Calculated properties

Crystal & Symmetry & Case & measured & Functional & Remark & Result \\
\hline
BiSbTe$_3$ & - & two-dimensional structure, +3% biaxial strain in its plane & - & rSCAN & - & orientationally averaged effective hole mass (harmonic average) 0.343 mₑ \\
WO3 & Pm-3m & - & WO3 (P21/c): volume = 13.24 Å³/atom (diffraction) & DFT (LDA) & - & volume per atom 13.3 Å³ per atom \\
Ti$_5$C$_2$N$_3$ & C2/m & +0.5% biaxial strain in the (001) plane & - & DFT-PBE & - & volume per atom 9.9 Å³ per atom \\
rubidium auride (RbAu) & Pm$\bar{3}$m & -4.5% biaxial strain in the (001) plane, other dimensions held & - & MACE-MPA-0 (machine-learned potential) & - & strain energy 14.36 meV per atom; mean in-plane stress σ$_∥$ (positive = tensile) -1.566 GPa \\
WMo$_3$ & Cmmm & - & - & r2SCAN+SOC & - & near-Fermi-level density of states (DOS, window half-width ≈ 0.2 eV) 0.536 states/eV per atom; Fermi-surface average of v$_F$ 7.481 10⁵ m/s \\
Ti4MoN5 & R-3m & - & - & MACE-MPA-0 (machine-learned potential) & - & volume per atom 9.7 Å³ per atom \\
GaPN$_2$O & Cm & -1.5% biaxial strain in the (001) plane & - & DFT-PBEsol & - & calculated E$_{gap}$ 4.06 eV \\
Cd2Bi2S4IBr & Cm & - & - & HSE06@PBE & - & calculated direct gap E$_g$,dir 2.546 eV \\
CrMoN2 & P-3m1 & +1.5% uniaxial strain along [1-100] & - & DFT-PBEsol & - & mean lateral strain ε$_{lat}$ -0.342 % \\
AgCuO$_4$ & Imma & +1% uniaxial strain along [010] & - & DFT-PBE & - & volume per atom 13.5 Å³ per atom \\
InGaSb$_2$ & C222 & - & - & DFT-PBEsol & - & near-Fermi-level density of states (DOS, window half-width ≈ 0.2 eV) 0.383 states/eV per atom; Fermi-surface average of v$_F$ 10.84 10⁵ m/s \\
Li$_2$SbNbS$_6$ & R3 & - & - & DFT-PBE & - & density 3.469 g/cm³; average nearest-neighbor distance 2.418 angstrom; cell parameter a 6.382 angstrom; length of lattice vector c 17.14 angstrom; mean Sb-site bond distance (CN = 6) 2.608 angstrom \\
tetragonal BaO2 & I4/mmm & - & - & PBE0@PBE & - & calculated direct gap E$_g$,dir 4.721 eV \\
Mg2SnTiO6 & P4/mmm & - & - & DFT-PBEsol & - & effective mass of electrons 0.29 mₑ \\
CdSnS$_2$ & R3m & -0.75% uniaxial strain along [1-100] & - & PBE0@PBE & - & calculated E$_{gap}$ 0.96 eV \\
Sr2RuNbO6 & P4/mmm & -1.5% biaxial strain in the (001) plane & - & DFT-PBE & - & volume per atom 12.7 Å³ per atom \\
1T-hafnium diselenide & - & at 2 GPa & HfSe2 (CdI2 type, P-3m1) at ambient pressure: band gap = 1.13 eV (indirect, optical absorption) & B3LYP & - & calculated E$_{gap}$ 1.44 eV \\
GeSiO$_4$ & Cmmm & +3% shear strain between [010] and [100] & - & DFT-PBE & - & strain energy 2.135 meV per atom; σ$_{shear}$ 2.521 GPa \\
LiVTe$_2$ & R$\bar{3}$m & - & - & DFT (r2SCAN) & - & near-Fermi-level density of states (DOS, window half-width ≈ 0.2 eV) 0.821 states/eV per atom; Fermi-surface average of v$_F$ 1.456 10⁵ m/s; spin polarization around the Fermi energy 91.13 %; largest local spin magnetic moment μ$_{spin}$ 2.113 Bohr magnetons \\
α-PbO2-type stannic oxide & - & - & SnO2 (Pbcn): band gap = 3.74 eV (film, optical transmission) & rev-vdW-DF2 & - & calculated direct gap E$_g$,dir 1.244 eV \\
InAl$_3$N$_4$ & P3m1 & -1.5% biaxial strain in the (0001) plane, other dimensions held & - & MACE-MPA-0 (machine-learned potential) & - & strain energy 7.140 meV per atom; mean in-plane stress σ$_∥$ (positive = tensile) -6.574 GPa \\
PdNiGe$_2$ & Pmn2$_1$ & - & - & rSCAN & doubtful: it includes the strain energy of another functional's geometry & heat of formation -0.30 eV atom⁻¹ \\
Al2Pb & Fm-3m & - & - & r2SCAN+D3(BJ) & doubtful & near-Fermi-level density of states (DOS, window half-width ≈ 0.2 eV) 0.237 states/eV per atom \\
Sn$_5$Si$_7$ & P3m1 & +1.6% biaxial strain in the (10-10) plane, other dimensions held & - & DFT-PBE & - & average nearest-neighbor distance 2.528 angstrom; minimum first-shell coordination distance d$_{min}$ of Sn 2.610 angstrom; first-shell Sn bond distance (max.) 2.915 angstrom \\